Computed values

* CrPt5 in Amm2, Ni substituting for Cr, 1 in 6: DFT (PBEsol) energy of substitution 0.71 eV
* (100) Nb₂Ti₃C₅ surface in C2/m, 8.9 Å film: HISS calculated band gap E_g 0.00 eV
* ZrNb2C2 in Immm, (100) surface, 8.1 Å film: HSEsol calculated band gap E_g 0.00 eV
* Sb₈Te₃ in C2/m, neutral Sb-site vacancy (site 2 of 4), 33-atom cell, Sb-rich: r2SCAN+D4 (remark: doubtful: it includes the strain energy of another functional's geometry) E_form 1.62 eV
* RuWO5 in Pmma, (110) surface, 6.7 Å film: r2SCAN+rVV10 surface energy 1.82 J/m²
* CoPt in P1̄: HSE06 hybrid DFT electronic density of states near the Fermi level (within about 0.4 eV) 0.299 states/eV per atom, degree of spin polarisation around E_F -20.26 %, largest atomic spin magnetic moment 2.287 μ_B [experiment: CoPt (P4/mmm): ordered moment 1.7 μB (powder, for Co, neutron diffraction)]
* (101̄0) MgYPd surface in P6̄2m, 12.8 Å film: HSE06 hybrid DFT electronic density of states near the Fermi level (within about 0.2 eV) 0.701 states/eV per atom
* ScRh₆As₄ in P6̄m2, neutral As-site vacancy (6-fold site), 33-atom cell, from the pure elements: PET-OMAD-S (machine-learned potential) E_form 2.60 eV
* (110) IrNiCu₂ surface in P4mm, 3.7 Å film: PBEsol+SOC (remark: doubtful) WF 5.09 eV
* Ti₃NbFe₂ in P4/mmm: HSE06 hybrid DFT (remark: doubtful: it includes the strain energy of another functional's geometry) heat of formation 0.03 eV per atom
* Sc₈ZrN₆ in R3̄: SevenNet-l3i5 (machine-learned potential) stiffness matrix element C44 36.90 GPa, Poisson's ratio from the Hill-averaged bulk and shear moduli 0.322
* (100) PbSnSe₂ surface in P4/nmm, 8.7 Å film: HISS calculated band gap E_g 1.27 eV